(11-20) 2H-aluminium nitride surface, 6.3 Å film by HSE06@PBE -> calculated minimum vertical band gap 4.023 eV; vs measured: bulk AlN (hexagonal, P63mc): band gap = 6.0 eV
(11-20) AlGaInAs3 surface (space group P3m1), 8.2 Å film by r²SCAN -> calculated minimum vertical band gap 1.674 eV
Zn2CdMgO4 (space group P3m1) by HSE06@PBE -> calculated minimum vertical band gap 2.040 eV
(11-20) ZnCdMgTe3 surface (space group P3m1), 4.5 Å film by PBE0@PBE -> calculated minimum vertical band gap 3.763 eV
strontium dihydride, (111)-oriented film, about 10 Å thick by HSE06 -> calculated minimum vertical band gap 3.829 eV
SnGe (space group P3m1), (11-20) surface, 4.3 Å film, hydrogen-capped by PBEsol+D3(BJ) -> calculated minimum vertical band gap 1.828 eV
Cd2BeSSe2 (space group Imm2) by HSE06@PBE -> calculated minimum vertical band gap 1.917 eV
ordered SnS1.5Se0.5 (space group Pmn21) by PBE+D3(BJ) -> calculated minimum vertical band gap 0.810 eV
FeSi-type RuSi (space group P213) by HSE06 (remark: doubtful: the step to a band edge, which was taken from another method's bands, may not hold here) -> calculated minimum vertical band gap 0.728 eV; vs measured: band gap = 0.31 eV (activated resistivity)
AlZnScO4 (space group R3m) by HSEsol -> calculated minimum vertical band gap 4.133 eV
(10-10) 4H-carborundum surface (space group P63mc), 8.0 Å film, hydrogen-capped by GGA-PBEsol -> calculated minimum vertical band gap 2.640 eV; vs measured: bulk SiC (3C, F-43m): smallest direct gap = 6.0 eV (298 K)
(11-20) PbMgSSe surface (space group R3m), 4.0 Å film by HSE06@PBE -> calculated minimum vertical band gap 3.459 eV
(111) diamond-cubic germanium surface, 10.0 Å film, hydrogen-capped by GGA-PBEsol -> calculated minimum vertical band gap 0.284 eV
(010) ordered NbAs0.5P0.5 surface (space group Imm2), 3.4 Å film by LDA (remark: doubtful: the gap is so narrow that the bands may be crossed or inverted) -> calculated minimum vertical band gap 0.062 eV
magnesium monoxide (space group Fm-3m) by HSE03 -> calculated minimum vertical band gap 6.147 eV; vs measured: band gap = 7.8 eV
ordered InSe0.5S0.5 (space group Pm), two-dimensional structure, 1 layer by HSE06 -> calculated minimum vertical band gap 2.663 eV
(11-20) ordered CaCl1.5Br0.5 surface (space group P-6m2), 9.4 Å film by PBE0@PBE -> calculated minimum vertical band gap 6.101 eV
(11-20) AlB2P3 surface (space group P3m1), 3.4 Å film by RPBE -> calculated minimum vertical band gap 1.545 eV
(11-20) CaSr2F6 surface (space group P-3m1), 7.9 Å film by GGA-PBEsol -> calculated minimum vertical band gap 5.914 eV
(10-10) AlInO3 surface (space group P63/mmc), 11.3 Å film by GGA-PBEsol -> calculated minimum vertical band gap 1.480 eV
ZrSn3S8 (space group P2/m) by GGA-PBEsol -> calculated minimum vertical band gap 0.736 eV
(010) Al2GaIn2P5 surface (space group Cm), 6.0 Å film by GGA-PBEsol -> calculated minimum vertical band gap 0.789 eV
SnSiO4 (space group C2221) by GGA-PBEsol -> calculated minimum vertical band gap 2.981 eV
(0001) ordered Si0.5Ge0.5 surface (space group R-3m), 12.8 Å film, hydrogen-capped by HSE06@PBE -> calculated minimum vertical band gap 1.790 eV
alpha-cristobalite silicon(IV) oxide (space group P41212) by LDA -> calculated minimum vertical band gap 5.543 eV; vs measured: SiO2 (P42/mnm): optical gap = 8.75 eV (single crystal, 290 K, optical absorption threshold)
MoW2S4Se2 (space group Cm), two-dimensional structure, 2 layers by HSE06@PBE -> calculated minimum vertical band gap 2.182 eV
TaVO5 (space group P21/m), (010) surface, 9.3 Å film by LDA -> calculated minimum vertical band gap 1.058 eV
(010) SnGeSTe surface (space group Cm), 6.3 Å film by HSE06@PBE -> calculated minimum vertical band gap 1.322 eV
(010) AlIn2P2As surface (space group Cm), 4.1 Å film by GGA-PBEsol -> calculated minimum vertical band gap 1.852 eV
diindium pentatelluride (space group Cmc21), two-dimensional structure, 2 layers by HSE06@PBE -> calculated minimum vertical band gap 1.545 eV
(001) plumbous fluoride surface (space group P41212), 12.1 Å film by r2SCAN+D3(BJ) -> calculated minimum vertical band gap 4.827 eV; vs measured: bulk PbF2 (Fm-3m): band gap = 5.84 eV (298 K, reflectance)
(11-20) ordered Sc0.5Ga0.5N surface (space group P3m1), 5.0 Å film by HSE06 -> calculated minimum vertical band gap 2.624 eV